Calculated properties

With MEAM (force field), we obtain for CrMn2Ni in P4/mmm a lowest optical phonon at the zone centre (negative if imaginary) of 167.0 cm⁻¹.

Calculations on Au2Ge2BiSb in Pm with TM (remark: doubtful: it includes the strain energy of another functional's geometry) yield a formation energy of 0.10 eV per atom.

With HSE06, we obtain for Mg3SSe2 in Immm (at 10 GPa) a computed smallest direct gap of 3.165 eV.

Calculations on Cs2LiBiCl6 in Fm-3m with r2SCAN yield a density of 3.884 g/cm³, a mean distance to the nearest neighbour of 2.831 Å, a lattice constant a of 10.59 Å and a mean distance from the Bi site to its 6 nearest neighbours of 2.708 Å.

With HSE12s, we obtain for Mg2HgSeTe2 in Cm a volume of 31.7 Å³ per atom.

Calculations on Ba2TiSnS6 in R-3 with PBEsol yield a transverse speed of sound in a polycrystal of 2.190 km/s and an elastic Debye temperature of 257.5 K.

Calculations on CaLaAlGaSi2 in C2/m with vdW-DF3-opt2 yield a density of states within about 0.4 eV of the Fermi level of 0.438 states/eV per atom.

With HSE06, we obtain for 2H-CuAlO2 in P63/mmc (+1.6% biaxial strain in the (10-10) plane) a volume of 10.2 Å³ per atom. Experiment gives unstrained CuAlO2 (P63/mmc) a volume of 9.99 Å³/atom (diffraction).

Calculations on ordered Ga0.6Al0.4P in R3m with r2SCAN yield a lowest optical phonon at the zone centre (negative if imaginary) of 60.11 cm⁻¹, a mean lattice thermal conductivity at 300 K of 48.59 W/(m K), a lattice thermal conductivity across the c axis at 300 K of 56.24 W/(m K) and a mean lattice thermal conductivity at 300 K with a single isotope of each element of 49.98 W/(m K).

With HSE06, we obtain for In3Ga4NAs6 in Cm a computed smallest direct gap of 0.166 eV.

With PBEsol, we obtain for KAgBr2 in P4/nmm a computed smallest direct gap of 2.075 eV.

Calculations on ScYAlN3 in P-3m1 with r2SCAN yield a formation energy of -1.69 eV per atom.